formula	symmetry	case	theory	remark	εs	measured
ordered Sc0.5Al0.5N	#156	at the lattice parameters of GaAlN2	DFT-PBE	-	10.4	-
barium sulfide (BaS)	#194	starting from the wurtzite structure	DFT-PBEsol	-	8.7	BaS (Fm-3m): static permittivity 11.3
Na2HCl	R-3m	-0.8% biaxial strain in the (0001) plane	DFT-PBEsol	-	8.6	-
strontium magnesium iron hydride (SrMgFeH6)	#216	at the lattice parameters of CaMgFeH6	DFT-PBEsol	-	14.2	-
cubic perovskite MgKF3	#221	biaxial ε∥ = +1%, (110) plane	DFT-PBE	-	7.2	unstrained MgKF3 (Pm-3m): static permittivity 5.39 (single crystal, infrared reflectivity at room temperature)
PbSiO3	#221	-	DFT-PBE	doubtful	119.7	-
cubic Cs3AlF6	Fm-3m	-	DFT (r2SCAN)	-	9.0	-
half-Heusler BiCoZr	-	-	DFT-PBEsol	-	29.2	-
WSSe	#6	biaxial ε∥ = -2.4%, (001) plane	PBE+D3(BJ)	doubtful	12.6	-
2H-CuGaO2	P63/mmc	-	DFT-PBE	-	10.6	-
ThGeO4	I41/a	-1.5% biaxial strain in the (001) plane	DFT (r2SCAN)	-	18.9	-
α-Al2S3	-	biaxial ε∥ = -1%, (0001) plane	DFT-PBE	-	8.8	-
potassium copper antimonide (K5CuSb2)	#166	(0001) plane strained biaxially by +2.4%, remaining dimensions unchanged	DFT-PBEsol	doubtful	16.7	-
zincblende AlP	-	at the lattice parameters of GaP	DFT-PBE	-	10.4	unstrained AlP (F-43m): static permittivity 9.8 (compilation)
Na2KPS4	#121	-	DFT-PBE	-	8.0	-
matlockite PbFCl	-	biaxial ε∥ = -1%, (100) plane	DFT-PBEsol	-	36.3	-
rubidium gallium vanadium fluoride (Rb4GaVF12)	#164	uniaxially strained by -1.5% along [0001]	DFT-PBEsol	doubtful	6.7	-
SnGe2Si3N8	Pm	-2.4% biaxial strain in the (010) plane	DFT-PBE	-	10.9	-
ordered In0.25Ga0.75P	#115	-	DFT-PBEsol	doubtful	13.4	-
ordered In0.25Ga0.25Al0.5N	#111	under +2.25% shear between [110] and [001]	DFT-PBEsol	-	10.1	-
ordered MoSe1.5Te0.5	#156	biaxial ε∥ = +1.5%, (0001) plane	PBE+D3(BJ)	doubtful	16.5	-
In2AlGaP3As	Pmm2	at 1 GPa	DFT-PBE	doubtful	13.5	-
ordered Al0.25In0.75P	#215	under uniaxial strain of +2% in the [110] direction, other dimensions fixed	DFT-PBEsol	doubtful	13.4	-
scandium cadmium indium oxide (ScCd2InO5)	#194	-	DFT-PBEsol	doubtful	30.9	-